Computed values

calcium orthostannate [Pbam]
functional: G0W0@r²SCAN
theoretical QP gap at the G0W0 level: 5.22 eV
measured: band gap = 5.05 eV

Ag2CdSnSe3S [P1]
functional: hybrid DFT (HSE06)
theoretical VBM–CBM gap: 1.04 eV

Cu2LaGe2(100) slab [I4/mmm]
functional: RPBE
adsorption energy of intact N2 (RPBE): -0.28 eV

rhombohedral sodium niobate [R3c]
functional: HSEsol
theoretical smallest direct gap: 4.23 eV
theoretical energy gap including spin-orbit interaction: 4.20 eV
ρ_calc: 4.67 g cm⁻³
energy above the convex hull of competing phases: -45 meV atom⁻¹
measured: NaNbO3 (Pbcm): smallest direct gap = 4.45 eV (295 K, spectroscopic ellipsometry), band gap = 3.4 eV (approximate typical value); NaNbO3 (lueshite, Pbcm): density = 4.575 g/cm³ (X-ray density)